First-principles data

[r²SCAN+rVV10] HgBr2 (No. 12): volume per atom = 31.6 A^3/atom [expt.: HgBr2 (Cmc21): volume = 32.73 Å³/atom (diffraction)]
[DFT-r2SCAN] AlMnSi (No. 123), spin-paired calculation: volume per atom = 11.9 A^3/atom